Simulation summary

* ordered In0.25Al0.75N (space group P3m1), at 16 GPa: DFT-HSE06 calculated lowest direct band-gap energy E_dir 2.770 eV
* HfV2O4 (space group I4_1/amd): DFT-PBEsol calculated lowest direct band-gap energy E_dir 0.516 eV
* In3AlP3As (space group Amm2): DD-RSH-CAM calculated lowest direct band-gap energy E_dir 1.705 eV
* Na2PbGeSe4 (space group Cm), +0.75% biaxial strain in the (010) plane: LC-ωPBE calculated lowest direct band-gap energy E_dir 6.827 eV
* rhombohedral aluminum carbide, +1% biaxial strain in the (10-10) plane: DD-r²SCANH calculated lowest direct band-gap energy E_dir 3.118 eV
* BaAl2Te4 (space group Cccm): DFT-HSE06 calculated lowest direct band-gap energy E_dir 2.454 eV
* K2CaMgAs2 (space group P-4m2): vdW-DF-cx calculated lowest direct band-gap energy E_dir 1.382 eV
* CsRbPdF4 (space group Pmmm): DFT-HSE06 calculated lowest direct band-gap energy E_dir 4.074 eV
* Cu2SnTe3 (space group Imm2): DFT-HSE06 (remark: doubtful) calculated lowest direct band-gap energy E_dir 0.255 eV
* NaLiBe2Sb2 (space group P-3m1): DFT (LDA) calculated lowest direct band-gap energy E_dir 1.497 eV
* ZnIn3PTe4 (space group P1): AM05 calculated lowest direct band-gap energy E_dir 0.790 eV
* In3AlAs3Sb (space group Pmm2): DFT (LDA) (remark: doubtful: the gap is so narrow that the bands may be crossed or inverted) calculated lowest direct band-gap energy E_dir 0.022 eV
* Sb2O5 (space group Fdd2): DFT-PBEsol calculated lowest direct band-gap energy E_dir 1.373 eV
* PtSe2I6 (space group P-1), on the lattice of PtSe2Br6: vdW-DF3-opt2 calculated lowest direct band-gap energy E_dir 0.657 eV
* CuAlSnSe4 (space group I-4): DFT-HSE06 calculated lowest direct band-gap energy E_dir 1.799 eV
* GaAs (gallium arsenide), +2.25% shear strain between [001] and [110]: DFT-r2SCAN calculated lowest direct band-gap energy E_dir 0.864 eV [observed: unstrained GaAs (cubic, F-43m): band gap = 1.4 eV (298 K)]
* Sr2V2O7 (strontium pyrovanadate) (space group C2/m), on the lattice of Ba2V2O7: DFT-HSE06 calculated lowest direct band-gap energy E_dir 4.954 eV [observed: unstrained Sr2V2O7 (P-1): band gap = 2.97 eV (powder, UV-visible absorption edge)]
* α-tin monosulfide (space group Pnma), -1.5% biaxial strain in the (001) plane: HISS calculated lowest direct band-gap energy E_dir 1.881 eV, strain energy per atom 1.576 meV/atom, average of the two in-plane principal stresses (tension taken as positive) -0.681 GPa [observed: unstrained SnS (alpha-SnS, orthorhombic Pnma): smallest direct gap = 1.39 eV (single crystal, 27 K, spectroscopic ellipsometry)]
* MgO (magnesium oxide), +4.5% shear strain between [001] and [110]: DFT-HSE06 calculated lowest direct band-gap energy E_dir 6.322 eV [observed: unstrained MgO (rock-salt, Fm-3m): band gap = 7.8 eV (approximate)]
* CsCl-type cesium iodide (space group Pm-3m), at 1 GPa: r²SCAN0 calculated lowest direct band-gap energy E_dir 6.130 eV [observed: CsI (Pm-3m) at ambient pressure: band gap = 6.2 eV]
* RbNa2H3 (space group Immm), on the lattice of CsNa2H3: RS-DDH+SOC calculated lowest direct band-gap energy E_dir 5.624 eV
* Ga2AlAs3 (space group P3m1): DFT-HSE06 calculated lowest direct band-gap energy E_dir 1.685 eV
* AgTlGeCl6 (space group P312): DFT-PBEsol calculated lowest direct band-gap energy E_dir 1.130 eV
* Na2PdH6 (space group Fm-3m), +3% uniaxial strain along [001], other dimensions held: r²SCAN+D3(BJ) calculated lowest direct band-gap energy E_dir 3.972 eV
* Rb2NaScCl6 (space group Fm-3m), on the lattice of Rb2NaAlCl6: DFT-r2SCAN calculated lowest direct band-gap energy E_dir 4.469 eV
* Cs2AuAs (space group Cmcm): DFT (LDA) calculated lowest direct band-gap energy E_dir 0.872 eV
* MgZn3Se3Te (space group R3m): mBEEF calculated lowest direct band-gap energy E_dir 1.365 eV
* Ba3Ti2O7 (space group Fmm2), at 5 GPa: DFT-HSE06 calculated lowest direct band-gap energy E_dir 3.457 eV
* ordered Ge0.625Si0.375 (space group Cm), +2% biaxial strain in the (010) plane: DFT-HSE06 calculated lowest direct band-gap energy E_dir 1.157 eV, strain energy per atom 10.16 meV/atom, average of the two in-plane principal stresses (tension taken as positive) 3.632 GPa
* RbHgInBr6 (space group P312): DD-PBE0 calculated lowest direct band-gap energy E_dir 4.505 eV
* orthorhombic BaSi2 (space group Pnma), -3% uniaxial strain along [010]: CAM-B3LYP calculated lowest direct band-gap energy E_dir 4.289 eV [observed: BaSi2 (Pnma): smallest direct gap = 1.39 eV (film, 500 nm, 295 K, direct absorption edge from photocurrent spectrum)]
* Ca3PbS4 (space group P4/mmm), at 8 GPa: DD-RSH-CAM calculated lowest direct band-gap energy E_dir 1.448 eV